Computed values

rev-vdW-DF2 predicts that AlTiGeN in P-6m2 (-2% biaxial strain in the (0001) plane) has a V/N of 15.9 Å3/atom.
SCAN predicts that Ba2HfReO6 in P4/mmm has a V/N of 13.7 Å3/atom.
AM05 gives CuS in P63mc a V/N of 17.1 Å3/atom. When CuS (P63/mmc) is measured, the volume is 16.96 Å³/atom (295 K, diffraction).
DFT (LDA) gives ordered YIn1.5Ga0.5N3 in Pmm2 (at 4 GPa) a V/N of 12.3 Å3/atom.
DFT (r2SCAN) gives Zr4WSi5 in R-3m a V/N of 18.8 Å3/atom.
PET-OMat-S+D3(BJ) (machine-learned potential) predicts that In2SbI in P63mc (+2% biaxial strain in the (0001) plane) has a V/N of 41.2 Å3/atom.
optB88-vdW predicts that InAs in P4/nmm has a V/N of 25.5 Å3/atom. When InAs (F-43m) is measured, the volume is 27.79 Å³/atom (diffraction).
DFT-PBEsol predicts that Ru2CoNiAl4 in R-3m has a V/N of 12.4 Å3/atom.
PET-OMat-S (machine-learned potential) gives Li3In in I4/mmm (at 6 GPa) a V/N of 15.3 Å3/atom.
rigid-ion Morse (force field) predicts that MgZnO2 in Cm (+1.2% uniaxial strain along [010]) has a V/N of 11.9 Å3/atom.
MACE-MPA-0 (machine-learned potential) predicts that Ba2Sn2O5Te in I422 (at 2 GPa) has a V/N of 18.4 Å3/atom.
PET-MAD-S 1.6 (machine-learned potential) gives AlSc3O6 in R3 (+1.5% uniaxial strain along [0001]) a V/N of 10.9 Å3/atom.
rigid-ion Morse (force field) gives delafossite CuAlO2 in R-3m a V/N of 9.8 Å3/atom. In the lab, it shows a volume of 10.04 Å³/atom (diffraction).
LAK predicts that ordered Hf0.25Zr0.75Si0.5Ge0.5 in Pm has a V/N of 18.5 Å3/atom.
MACE-MPA-0 (machine-learned potential) predicts that double perovskite MgLa2ZrO6 (-0.75% uniaxial strain along [100]) has a V/N of 13.6 Å3/atom.
optB88-vdW gives YAgO2 in P63/mmc (+1.2% biaxial strain in the (0001) plane) a V/N of 17.0 Å3/atom.
PET-OMat-S (machine-learned potential) gives In3NiSn in Cm a V/N of 23.7 Å3/atom.
PET-OMat-S (machine-learned potential) gives Co3Au in Pm-3m (+1.5% uniaxial strain along [111]) a V/N of 12.8 Å3/atom.
rigid-ion Morse (force field) predicts that ordered Ba0.5Sr0.5TiO3 in Amm2 (remark: doubtful) has a V/N of 12.4 Å3/atom.
r2SCAN+rVV10 predicts that B2Te5 in I4/m has a V/N of 26.5 Å3/atom.
PET-OMAD-S (machine-learned potential) predicts that ZrSiO4 in Cmmm has a V/N of 10.3 Å3/atom. When ZrSiO4 (I41/amd) is measured, the volume is 10.88 Å³/atom (diffraction).
PET-OMat-S (machine-learned potential) gives gray antimony (Sb) a V/N of 32.0 Å3/atom. In experiments on it, the volume is 30.21 Å³/atom (299 K, diffraction).
MACE-MPA-0 (machine-learned potential) predicts that WAs in I41md has a V/N of 16.0 Å3/atom.
DFT-PBE predicts that NbWCo6 in P-6m2 has a V/N of 11.8 Å3/atom.